1. (010)-oriented Ag3InSn2 surface [Cmcm], 4.3-Å-thick slab: r²SCAN calculated band gap 0.00 eV
2. IrAsTe [Pca21], (010) surface, 18.5 Å film: HISS+SOC calculated band gap 1.44 eV
3. (11-20)-oriented InAl3As4 surface [P3m1], 4.1-Å-thick slab: GLLB-SC calculated band gap 3.59 eV
4. AlSCl [P3m1]: PBEsol+D3 calculated band gap 3.47 eV
5. SnGeO4 [Pmmm]: HSE03 calculated band gap 2.56 eV
6. Rh3Pt7 [C2/m], (100) surface, 13.7 Å film: HSE calculated band gap 0.00 eV
7. Li4Mg2Sn2SeS7 [P1]: PBE0 calculated band gap 4.23 eV
8. (100)-oriented RbMgBi surface [P4/nmm], 7.4-Å-thick slab: LDA calculated band gap 0.25 eV
9. V6Mo5In [Immm]: HSE calculated band gap 0.00 eV
10. CaPtH4 [Immm]: HSE calculated band gap 1.85 eV
11. Ca4Au3Zn [Pmm2]: HSE calculated band gap 0.00 eV
12. (110)-oriented Nb5Mo surface [P4/mmm], 6.9-Å-thick slab: HISS calculated band gap 0.00 eV
13. (11-20)-oriented KZnSb surface [P-6m2], 11.2-Å-thick slab: HSEsol calculated band gap 1.18 eV
14. CaLa2Zn [Immm]: GGA-PBEsol calculated band gap 0.00 eV
15. (001)-oriented PoSe3 surface [Im-3m], 17.6-Å-thick slab: HSE12s calculated band gap 0.00 eV
16. (100)-oriented BaMgBiF surface [P4/nmm], 9.3-Å-thick slab: HISS+SOC calculated band gap 1.12 eV; vs expt.: bulk BaMgBiF (LaOAgS-type (1111) tetragonal, P4/nmm): band gap 0.9 eV (powder, diffuse reflectance)
17. (001)-oriented Sr4CaO5 surface [I4/m], 10.1-Å-thick slab: N12-SX calculated band gap 3.29 eV
18. (100)-oriented ZrCo2P2 surface [I4/mmm], 5.5-Å-thick slab: GGA-PBEsol calculated band gap 0.00 eV
19. (001)-oriented CsAuTeSe2 surface [C2/c], 3.6-Å-thick slab: r²SCAN calculated band gap 2.06 eV
20. (100)-oriented CsGaSe2 surface [C2/c], 10.5-Å-thick slab: HISS calculated band gap 3.39 eV
21. SrCdCr2O8 [I-4m2]: PBEsol+U calculated band gap 2.42 eV
22. La2PAs [R-3m]: HSE (remark: doubtful: the gap is so narrow that the bands may be crossed or inverted) calculated band gap 0.07 eV
23. (100)-oriented Ca2Pd2Cu surface [Fdd2], 9.6-Å-thick slab: HSE calculated band gap 0.00 eV
24. MgS2 [Pa-3]: HSE calculated band gap 3.61 eV
25. TiOsRuSi [F-43m]: HSE calculated band gap 0.79 eV
26. dibarium silicide (Ba2Si) [Pnma]: GW (G₀W₀@r2SCAN) calculated band gap 0.26 eV
27. (10-10)-oriented GdNiAl surface [P-62m], 17.7-Å-thick slab: HSE calculated band gap 0.00 eV
28. (11-20)-oriented CsReF6 surface [R-3], 12.1-Å-thick slab: GGA-PBEsol calculated band gap 0.00 eV
29. CuPdAu10 [C2/m]: r²SCAN calculated band gap 0.00 eV
30. hafnium nitride (HfN), (11-20) slab, approximately 8 Å thick, with Mo on the outermost Hf sites: HSE12 calculated band gap 0.00 eV
31. Re8CrFeSi6 [I-42m]: r2SCAN+SOC calculated band gap 0.00 eV
32. (110)-oriented VRuIrGa surface [F-43m], 6.4-Å-thick slab: r²SCAN calculated band gap 0.00 eV